Simulation summary

formula; symmetry; system; functional; remark; result; experiment
wolframite-type NiMoO4; P2/c; -1% biaxial strain in the (001) plane; MACE-MPA-0+D3(BJ) (machine-learned potential); not the ground state; "energy relative to the unstrained cell 1.893 meV/atom; mean in-plane stress, positive in tension -2.841 GPa"; -
In2Al3P5; I-4m2; at 3 GPa; DFT-LDA; without LO-TO splitting; highest zone-center phonon frequency 465 cm-1; -
triclinic SnC4Si; No. 1; -; GGA-PBEsol; doubtful: the cells may differ in a second way, such as a distortion that only some of them made, so their differences needn't come from the stated change; density of states within about 0.4 eV of the Fermi level 0.158 states/eV per atom; -
rhombohedral ScGaZnO4 (scandium gallium zinc oxide); No. 160; biaxial ε_∥ = -0.75%, (0001) plane; MS-PBEl; -; volume 12 Å³/atom; -
tetragonal Ba2InO3Br; No. 129; biaxial ε_∥ = +1%, (001) plane; PBEsol+D3(BJ); -; "energy relative to the unstrained cell 1.991 meV/atom; mean in-plane stress, positive in tension 1.607 GPa"; -
VCrRu2; P4/mmm; -; BLYP; -; volume 14 Å³/atom; -
LaSbO4; I41/a; -; r²SCAN; -; formation energy -2.5 eV/atom; -
trigonal Sn2Bi2Te5 (tin bismuth telluride); No. 164; -; r²SCAN+rVV10; -; formation energy -0.3 eV/atom; -
rhombohedral Sc5In3N8 (scandium indium nitride); No. 166; -; HSE; -; "computed smallest direct gap 3.017 eV; hole mass (harmonic mean over directions) 0.405 m_e"; -
tetragonal intermetallic HfZn; No. 123; in the TiZn lattice; HSE; -; computed band gap 0.0 eV; -
cubic Ni3Sb (nickel antimonide); No. 221; -; r²SCAN+rVV10; -; formation energy -0.1 eV/atom; Ni3Sb (δ, Pmmn): formation enthalpy = -75.3 kJ/mol
CdNiC2O6; R-3; +2% biaxial strain in the (0001) plane, other dimensions held; PBEsol+DMFT; -; "largest lasting moment of a d shell in the paramagnet 1.891 μB; largest instantaneous moment of a d shell 1.920 μB"; -
tetragonal MgSc2ZrN4 (magnesium scandium zirconium nitride); No. 121; -; GGA-PBEsol; -; elastic Debye temperature 477.9 K; -
tetragonal intermetallic TaNi6Sn; No. 123; -; MACE-MPA-0 (machine-learned potential); -; "shear modulus (Hill average) 92.57 GPa; Young's modulus (Hill average) 238.9 GPa; elastic constant C11 295.6 GPa; elastic constant C12 144.0 GPa; elastic constant C13 143.6 GPa; elastic constant C33 261.3 GPa"; -
CdMgS2; P4/mmm; -; HSE; without LO-TO splitting; highest zone-center phonon frequency 275 cm-1; -
tetragonal YLuHgO2 (yttrium lutetium mercury oxide); No. 107; -; GGA-PBEsol; -; volume 17 Å³/atom; -
orthorhombic WMo3N4 (tungsten molybdenum nitride); No. 35; -; PET-OMat-S (machine-learned potential); -; "shear modulus (Hill average) 135.3 GPa; Young's modulus (Hill average) 359.9 GPa; Poisson's ratio (Hill average) 0.330; longitudinal speed of sound in a polycrystal 7.053 km/s; transverse speed of sound in a polycrystal 3.551 km/s; elastic Debye temperature 546.5 K"; -
Zr2N2Te; P63/mmc; +1% biaxial strain in the (0001) plane; GGA-PBEsol; without LO-TO splitting; highest zone-center phonon frequency 586 cm-1; -
Pb6SiO8; F-43m; -; HSE; -; "density 7.630 g/cm³; mean distance to the nearest neighbour 1.995 Å; lattice constant a 10.68 Å; mean distance from the Pb site to its 2 nearest neighbours 2.166 Å"; -
ScGaTe3; Cmc21; -; r²SCAN+D3(BJ); -; "lattice constant a 4.140 Å; lattice constant b 21.88 Å; lattice constant c 6.863 Å; density 5.314 g/cm³; mean distance to the nearest neighbour 2.666 Å"; -
monoclinic dimagnesium tricarbide; No. 12; -; CAM-B3LYP; -; computed smallest direct gap 5.827 eV; -
Ta2Al3Co3; C222; -; PBEsol+SOC; -; net magnetic moment 0.2 μB/atom; -
monoclinic mercuric cyanamide; No. 14; -; rVV10; without LO-TO splitting; highest zone-center phonon frequency 2026 cm-1; -
hexagonal tantalum digermanide; No. 180; external pressure of 10 GPa; r²SCAN; -; volume 15 Å³/atom; TaGe2 (P6222) at ambient pressure: volume = 15.79 Å³/atom (diffraction)